Calculated properties

| formula | space group | case | method | remark | volume per atom [Å³/atom] | measured |
|---|---|---|---|---|---|---|
| L10-ordered iron platinum | - | under biaxial strain of -1% in the (001) plane | LDA | - | 12.9 | unstrained FePt (P4/mmm): volume 13.80 Å³/atom (diffraction) |
| monoclinic iridium platinum silicide IrPt3Si4 | Pm | - | PET-OMat-S (machine-learned potential) | - | 15.1 | - |
| tetragonal IrAg2CuAl2 intermetallic | P-4m2 | P = 16 GPa | PBEsol | - | 15.7 | - |
| trigonal SnSSe | P3m1 | under biaxial strain of +1.2% in the (0001) plane | r2SCAN+D3(BJ) | - | 24.9 | - |
| monoclinic PtP2SnSe6 | C2 | - | rev-vdW-DF2 | - | 26.2 | - |
| monoclinic strontium aluminum zirconium oxide SrAl6ZrO12 | C2 | under biaxial strain of -2% in the (100) plane | SevenNet-l3i5+D3(BJ) (machine-learned potential) | - | 11.7 | - |
| A15 Nb3Pb | Pm-3n | - | r2SCAN | - | 19.1 | volume 18.96 Å³/atom (diffraction) |
| rhombohedral copper bismuth telluride CuBiTe2 | R-3m | - | SevenNet-0 (machine-learned potential) | - | 27.1 | - |
| LaLuO3 | P21/m | - | PET-OMat-S+D3(BJ) (machine-learned potential) | - | 14.2 | - |
| tetragonal platinum thallium arsenide Pt5TlAs | P4/mmm | - | AM05 | - | 16.4 | - |
| R8 silicon | R-3 | - | MACE-MPA-0 (machine-learned potential) | doubtful: this method may have relaxed the cell to another structure than the given one | 18.4 | Si (Fd-3m): volume 20.02 Å³/atom (diffraction) |
| B2 ScRu | Pm-3m | at 16 GPa | PBEsol | - | 14.6 | ScRu (Pm-3m) at ambient pressure: volume 16.43 Å³/atom (diffraction) |
| Pt2Si3 | P63/mmc | +1.6% biaxial strain in the (0001) plane | PET-MAD-S 1.6 (machine-learned potential) | - | 16.3 | - |
| monoclinic lanthanum yttrium oxide La4Y2O9 | C2/m | - | PET-OMat-S (machine-learned potential) | - | 15.6 | - |
| SnHf2SiO8 | P2 | - | PBEsol | - | 10.9 | - |
| rhombohedral bismuth oxytelluride (Bi2O2Te) | R3m | - | optB88-vdW | - | 22.6 | - |